DFT results

According to r²SCAN, OsAl2 (I4/mmm) has a position of the strongest infrared absorption line of 257 cm^-1, an IR intensity of the strongest mode of 1779 km/mol per formula unit, a volume-normalized sum of all IR mode intensities of 58.04 km/mol per Å³, a relative contribution of the strongest band to the total infrared intensity of 74 % and an ω_max(Γ) without LO-TO splitting of 472 cm^-1.
At the r²SCAN level, orthorhombic Na2ZnF4 (Pbam, no. 55) shows a position of the strongest infrared absorption line of 252 cm^-1, an IR intensity of the strongest mode of 418 km/mol per formula unit, a volume-normalized sum of all IR mode intensities of 14.09 km/mol per Å³, a relative contribution of the strongest band to the total infrared intensity of 36 % and an ω_max(Γ) without LO-TO splitting of 451 cm^-1.
According to r2SCAN+U, delafossite CuInO2 (R-3m, no. 166) has a position of the strongest infrared absorption line of 377 cm^-1, an IR intensity of the strongest mode of 1086 km/mol per formula unit, a volume-normalized sum of all IR mode intensities of 31.99 km/mol per Å³, a relative contribution of the strongest band to the total infrared intensity of 62 % and an ω_max(Γ) without LO-TO splitting of 665 cm^-1. As measured, CuInO2 (R-3m) has a highest zone-centre phonon of 678 cm⁻¹ (3-layer polytype, powder, Raman).
At the r2SCAN+rVV10 level, MgCdZnAs2 (P3m1) shows a position of the strongest infrared absorption line of 217 cm^-1, an IR intensity of the strongest mode of 1117 km/mol per formula unit, a volume-normalized sum of all IR mode intensities of 16.22 km/mol per Å³, a relative contribution of the strongest band to the total infrared intensity of 64 % and an ω_max(Γ) without LO-TO splitting of 243 cm^-1.
At the r²SCAN level, orthorhombic NaCoPtO4 (Imma, no. 74) shows a position of the strongest infrared absorption line of 547 cm^-1, an IR intensity of the strongest mode of 1067 km/mol per formula unit, a volume-normalized sum of all IR mode intensities of 39.84 km/mol per Å³, a relative contribution of the strongest band to the total infrared intensity of 34 % and an ω_max(Γ) without LO-TO splitting of 656 cm^-1.
According to r2SCAN+U, monoclinic WO3 (P21/c, no. 14) (remark: with a line 95% as strong at 100 cm⁻¹) has a position of the strongest infrared absorption line of 602 cm^-1.
At the r²SCAN level, orthorhombic Zn3Te2S (Cmc21, no. 36) (remark: with a line 89% as strong at 277 cm⁻¹) shows a position of the strongest infrared absorption line of 293 cm^-1.
According to r²SCAN, orthorhombic InSCl (Pbca, no. 61) has a position of the strongest infrared absorption line of 281 cm^-1, an IR intensity of the strongest mode of 209 km/mol per formula unit, a volume-normalized sum of all IR mode intensities of 7.19 km/mol per Å³, a relative contribution of the strongest band to the total infrared intensity of 34 % and an ω_max(Γ) without LO-TO splitting of 364 cm^-1.
According to r2SCAN+U, rhombohedral Ba3Mn2O8 (R-3m, no. 166) has a position of the strongest infrared absorption line of 763 cm^-1, an IR intensity of the strongest mode of 3769 km/mol per formula unit, a volume-normalized sum of all IR mode intensities of 41.47 km/mol per Å³, a relative contribution of the strongest band to the total infrared intensity of 45 % and an ω_max(Γ) without LO-TO splitting of 839 cm^-1.
According to r2SCAN+U, monoclinic GaVO4 (C2/m, no. 12) has a position of the strongest infrared absorption line of 489 cm^-1, an IR intensity of the strongest mode of 1835 km/mol per formula unit, a volume-normalized sum of all IR mode intensities of 126.31 km/mol per Å³, a relative contribution of the strongest band to the total infrared intensity of 21 % and an ω_max(Γ) without LO-TO splitting of 962 cm^-1.